Compound	Space group	System	Theory	Atomic volume [Å^3/atom]	measured
TaNbO5	Pmc2_1, orthorhombic	-	SevenNet-0 (machine-learned potential)	13	-
NaSr2LaTi4O12	P-42m, tetragonal	+1.6% isotropic strain within the (001) plane	PET-OMat-S (machine-learned potential)	12	-
HfPtS4	C2/m, monoclinic	-	rev-vdW-DF2	21	-
TiGeSiO6	P2, monoclinic	-3% axial strain in the [010] direction	r2SCAN	17	-
CaGa2As2	R-3m, rhombohedral	-1% axial strain in the [11-20] direction	PET-OMAD-S (machine-learned potential)	22	-
PbGeAs2	R3m, rhombohedral	-	PBEsol	28	-
Zr3Si3N8	R3	-2.4% biaxial strain in the (0001) plane	PET-OMat-S (machine-learned potential)	12	-
Li2NiAlO4	C2/m	+1.5% biaxial strain in the (001) plane	PBEsol	8	-
ScYAl2O6	P4/mmm, tetragonal	-	PBE	10	-
ordered Al0.25In0.5Ga0.25As	P-42m, tetragonal	-	PBEsol	25	-
MnFe2Ni9	P-3m1, trigonal	+3% isotropic strain within the (0001) plane	MEAM (force field)	12	-
hexagonal copper monoselenide	-	+3% isotropic strain within the (0001) plane	MACE-MPA-0 (machine-learned potential)	22	unstrained CuSe (P63/mmc): volume = 19.31 Å³/atom (diffraction)